compound & symmetry & system & theory & volume [Å³ per atom] & measured \\
\hline
La2NiIn5Ga5 & I-4m2 & - & GGA-PBE & 24 & - \\
alpha-NiS & - & -0.75% uniaxial deformation along [1-100] & LDA & 12 & unstrained NiS (P63/mmc): volume 13.60 Å³/atom (diffraction) \\
Ta3TiSi8 & C222 & -2.4% uniaxial deformation along [010] & MACE-MPA-0 (machine-learned potential) & 14 & - \\
ZrN & P63/mmc & - & PET-OMAD-S (machine-learned potential) & 12 & ZrN (Fm-3m): volume 11.99 Å³/atom (diffraction) \\
LiLaW2O8 & I-4 & - & GGA-PBEsol & 13 & - \\
Ta2W2Mo & Fmm2 & - & GGA-PBEsol & 16 & - \\
Pt2Ni2SiGe3 & Pm & (010) biaxial strain, ε = -1.5% & GGA-PBEsol & 14 & - \\
Ti3Ni3Ge2Si & P-6 & - & MACE-MPA-0 (machine-learned potential) & 14 & - \\